DFT results

Formula  Space group  Case  Theory  Work function Φ [eV]  lab value
Hf₂Zr₃Se₇Te₃  Cm  atomically thin sheet, 1 layer  rVV10  5.08  -
Ga6Sn  P4/nbm  (101) surface, 9.4 Å film  PBEsol  4.25  -
Ti2Nb5Mo  I4/mmm  (100) surface, 9.1 Å film  PBEsol  4.60  -
PtSn₄(100) surface  P4/nbm  9.7 Å film  PBEsol  4.28  PtSn4 (orthorhombic PtSn4, Ccce): work function 4.7 eV (film, (010) face, photoemission secondary electron cut-off)
SrGa₅(11-20) surface  P6/mmm  11.4 Å film  HSEsol  3.37  -
ZrTiPdIn  P4mm  (110) surface, 10.6 Å film  HSE06  4.03  -
BaRhCu2  -  (11-20) film, about 8 Å thick (on the ordered crystal's own axes), with Pd for the outermost Cu  PBEsol  3.62  -
LaNi₂Ga(10-10) surface  P6₃/mmc  14.4 Å film  mBEEF  3.31  -